First-principles data

Formula & Space group & System & Theory & Remark & Result & observed \\
\hline
LiSrTiH$_6$ & F$\bar{4}$3m, #216 & -3% uniaxial strain along [111], other dimensions held & HSE06 & doubtful: the cells may be in different spin or electronic states, so their differences needn't come from the stated change & highest spin magnetic moment among all atomic sites 0.849 μB & - \\
Fe$_3$V$_2$O$_8$ & Cmce, #64 & - & PBE+U & - & highest spin magnetic moment among all atomic sites 3.730 μB & - \\
InVNbO6 & P42nm & - & PBE+U & - & highest spin magnetic moment among all atomic sites 1.030 μB & - \\
CaCrF$_5$ & C2/c, #15 & - & PBE+U & - & highest spin magnetic moment among all atomic sites 2.900 μB & - \\
alpha-Fe2O3 & R-3c & +3% biaxial strain in the (0001) plane & rSCAN & doubtful: the run may have ended in a false, metastable or unconverged electronic or spin state & highest spin magnetic moment among all atomic sites 4.013 μB & unstrained Fe2O3 (α, R-3c): ordered moment 4.9 μB (for Fe, 4.2 K) \\
MnTe & P6$_3$/mmc, #194 & - & HSE06 & - & highest spin magnetic moment among all atomic sites 4.296 μB & ordered moment 4.62 μB (for Mn, at 2 K, by neutron diffraction, on a single crystal) \\
AgMnFeF$_6$ & P321, #150 & - & PBE+U & - & highest spin magnetic moment among all atomic sites 4.660 μB & - \\
SrV$_2$P$_4$O$_{14}$ & P$\bar{1}$, #2 & - & r2SCAN & - & highest spin magnetic moment among all atomic sites 1.862 μB & - \\
YNi9Ga4 & I4/mcm & - & PBE & - & highest spin magnetic moment among all atomic sites 0.000 μB & - \\
Mo$_4$GaSe$_8$ & F$\bar{4}$3m, #216 & - & PBE & - & highest spin magnetic moment among all atomic sites 0.210 μB & - \\
MnZnS$_2$ & Cm, #8 & +2% biaxial strain in the (010) plane, other dimensions held & r2SCAN & - & highest spin magnetic moment among all atomic sites 4.170 μB & - \\
VTe2 & - & sheet, on the lattice of TaTe2 & PBE & - & highest spin magnetic moment among all atomic sites 1.213 μB & - \\
EuZnAlP$_2$ & P2$_1$/m, #11 & +2.25% uniaxial strain along [010] & PBE & - & highest spin magnetic moment among all atomic sites 6.543 μB; σ (uniaxial, tension positive) 1.730 GPa & - \\
BaFe$_4$B & Pnma, #62 & - & PBE & - & highest spin magnetic moment among all atomic sites 2.460 μB & - \\
O3-type NaRuO$_2$ & - & - & r2SCAN & - & highest spin magnetic moment among all atomic sites 0.871 μB & - \\
Ca$_3$Mn$_2$O$_7$ & Cmc2$_1$, #36 & -1.5% uniaxial strain along [001] & LDA & - & highest spin magnetic moment among all atomic sites 2.796 μB & - \\
Li2CoMn3O8 & R3m & - & PBEsol & - & highest spin magnetic moment among all atomic sites 2.670 μB & - \\
MoReS$_3$Se & P3m1, #156 & +3.6% biaxial strain in the (0001) plane & r2SCAN & - & highest spin magnetic moment among all atomic sites 0.712 μB & - \\
Mg$_2$RuMnO$_6$ & P2$_1$/c, #14 & - & PBE+U & - & highest spin magnetic moment among all atomic sites 3.760 μB & - \\
Cs$_3$NiF$_6$ & P$\bar{1}$, #2 & - & r2SCAN & - & highest spin magnetic moment among all atomic sites 2.210 μB & - \\
Mn$_2$PCl & Cm, #8 & - & PBE & - & highest spin magnetic moment among all atomic sites 3.627 μB & - \\
NiAs-type MnSe & P63/mmc & +1% biaxial strain in the (0001) plane & r2SCAN & - & highest spin magnetic moment among all atomic sites 4.298 μB & - \\
LaBi$_2$FeO$_6$ & R3, #146 & - & PBEsol & - & highest spin magnetic moment among all atomic sites 4.115 μB & - \\
Mn$_2$HfTiO$_6$ & R3, #146 & - & PBE & - & highest spin magnetic moment among all atomic sites 3.746 μB & - \\
Lu$_2$Cr$_2$O$_7$ & I4$_1$/amd, #141 & - & PBE+U & - & highest spin magnetic moment among all atomic sites 2.090 μB & - \\
MnCoW2O8 & P2 & -0.75% uniaxial strain along [001] & PBEsol & - & highest spin magnetic moment among all atomic sites 4.109 μB; energy relative to the unstrained structure 0.446 meV atom⁻¹; σ (uniaxial, tension positive) -1.554 GPa & - \\
Mn$_4$Ta$_2$O$_9$ & P$\bar{3}$c1, #165 & - & r2SCAN & - & highest spin magnetic moment among all atomic sites 4.520 μB & ordered moment 4.8 μB (trigonal corundum-derived, for Mn, 1 K, powder neutron diffraction) \\
layered Li$_2$MnO$_3$ & C2/m, #12 & +1.5% uniaxial strain along [100], other dimensions held & PBEsol & not the ground state & highest spin magnetic moment among all atomic sites 2.422 μB; energy relative to the unstrained structure 1.657 meV atom⁻¹; σ (uniaxial, tension positive) 4.311 GPa & unstrained Li2MnO3 (C2/m): ordered moment 2.296 μB (single crystal, for Mn, 10 K, single-crystal neutron diffraction) \\
Mn$_2$TeSe & R$\bar{3}$m, #166 & +4.5% shear strain between [11-20] and [0001] & LDA & - & highest spin magnetic moment among all atomic sites 4.343 μB & - \\
Cr$_3$AsF$_{12}$ & Im$\bar{3}$m, #229 & - & r2SCAN & - & highest spin magnetic moment among all atomic sites 2.870 μB & - \\
Cu$_4$Sn$_2$SiGeO$_{12}$ & R3, #146 & - & r2SCAN+rVV10 & - & highest spin magnetic moment among all atomic sites 0.729 μB & - \\
MnZnSe$_2$ & P3m1, #156 & - & PBEsol & - & highest spin magnetic moment among all atomic sites 4.181 μB & - \\